First-principles data

lead bromide (PbBr2) (space group Pnma), keeping the PbCl2 lattice by hybrid DFT (HSE06) -> calculated smallest direct gap 4.051 eV
gallium(II) sulfide (GaS) (space group R-3m), uniaxially strained by +2.4% along [11-20], zero transverse strain by DFT (LDA) -> calculated smallest direct gap 1.160 eV [expt.: GaS (3-layer polytype, R-3m): band gap 2.55 eV (film, room-temperature photoluminescence)]
kesterite Cu2ZnGeS4 (space group I-4), -3% uniaxial strain along [110], other dimensions held by DFT (PBEsol) -> calculated smallest direct gap 0.722 eV [expt.: unstrained Cu2ZnGeS4 (kesterite, I-4): optical gap 1.85 eV (powder, 298 K, direct-transition Tauc plot, synthesized with 5% sulfur excess, diffuse reflectance)]
C2N2Te3 (space group Pnma), at a pressure of 2 GPa by DD-RSH-CAM -> calculated smallest direct gap 2.604 eV
CsScZnF6 (space group P312) by hybrid DFT (HSE06) -> calculated smallest direct gap 7.944 eV
Sn2Si5C (space group I-4), +3.6% biaxial strain in the (001) plane, other dimensions held by hybrid DFT (HSE06) -> calculated smallest direct gap 0.757 eV
C26H18N4Ni (space group Cmc2_1), at a pressure of 2 GPa by revPBE0 (remark: doubtful: the k-mesh, or the interpolation on it, may be too coarse) -> calculated smallest direct gap 2.606 eV
YIn2AlN4 (space group I4/mmm) by hybrid DFT (HSE06) -> calculated smallest direct gap 1.777 eV
bismuth oxyselenide (Bi2O2Se) (space group I4/mmm), -1.6% uniaxial strain parallel to [100] by DFT (PBEsol) -> calculated smallest direct gap 1.368 eV
La3NbO7 (space group Pnma), +2.4% biaxial strain in the (100) plane, other dimensions held by optPBE-vdW -> calculated smallest direct gap 3.159 eV
MgCd2HgS4 (space group P3m1), keeping the MgCd2HgSe4 lattice by TASK -> calculated smallest direct gap 1.747 eV
BaHfSb2O8 (space group C2/m) by hybrid DFT (HSE06) -> calculated smallest direct gap 4.397 eV
RbK2Cu3P2 (space group R-3m) by hybrid DFT (HSE06) -> calculated smallest direct gap 2.071 eV, hole mass (harmonic mean over directions) 0.895 m_e
Na4SrTe2F2 (space group P4/mmm), at a pressure of 1 GPa by rev-vdW-DF2 -> calculated smallest direct gap 0.424 eV
orthorhombic perovskite strontium zirconate (space group Pnma), -1.2% uniaxial strain parallel to [100] by optB86b-vdW -> calculated smallest direct gap 3.787 eV
Na2CaBe2F8 (space group R-3m) by PBE0 -> calculated smallest direct gap 10.26 eV
In4SnSe8 (space group R3m), -1.5% uniaxial strain along [1-100] by hybrid DFT (HSE06) -> calculated smallest direct gap 0.501 eV
C3H3BrN2O3 (space group P21/m), at 4 GPa by HSE06+D3 -> calculated smallest direct gap 3.917 eV
Bi3O4Cl (space group P4/mmm) by hybrid DFT (HSE06) -> calculated smallest direct gap 2.575 eV
AgAlTiSe4 (space group I-4) by TASK -> calculated smallest direct gap 1.954 eV
InAl5P3Sb3 (space group P3m1) by hybrid DFT (HSE06) -> calculated smallest direct gap 0.292 eV
strontium hafnate (SrHfO3) (space group P6_3/mmc) by hybrid DFT (HSE06) -> calculated smallest direct gap 5.264 eV [expt.: SrHfO3 (Pnma): band gap 6.1 eV (film, spectroscopic ellipsometry)]
sodium pyrosilicate (Na6Si2O7) (space group P2/c), +2% biaxial (001) strain at constant perpendicular cell length by GW (G₀W₀@r²SCAN) -> calculated smallest direct gap 6.019 eV
Cd4SnO5 (space group I4), keeping the Cd4ZnO5 lattice by DFT (PBEsol) -> calculated smallest direct gap 1.672 eV
As2S2Se (space group R-3m), (0001) biaxial strain, ε = +1.5% by HSE06+D3 -> calculated smallest direct gap 1.374 eV, hole mass (harmonic mean over directions) 0.594 m_e, energy relative to the unstrained cell 4.260 meV/atom, mean in-plane stress, positive in tension 2.118 GPa
ZnY2GeN4 (space group I-42m) by vdW-DF2 -> calculated smallest direct gap 1.320 eV
ZrSnS4 (space group P-4m2) by evGW@r²SCAN -> calculated smallest direct gap 2.143 eV
Mg2Ge3ZnO6 (space group Pm), keeping the Mg2Sn3ZnO6 lattice by hybrid DFT (HSE06) -> calculated smallest direct gap 2.248 eV, median energy of the optical transitions 6.729 eV
C5BCl2MnO5 (space group Fdd2), at 1 GPa by optB88-vdW -> calculated smallest direct gap 3.548 eV
C4H6N2Se4 (space group P-1), at a pressure of 1 GPa by TM -> calculated smallest direct gap 1.025 eV
C6H8Cl2N2Pd (space group P2/c), (010) biaxial strain, ε = +2% by DFT (r2SCAN) -> calculated smallest direct gap 1.702 eV
ZnAl2SnN4 (space group Pm), (001) biaxial strain, ε = +1% by DFT (PBEsol) -> calculated smallest direct gap 0.753 eV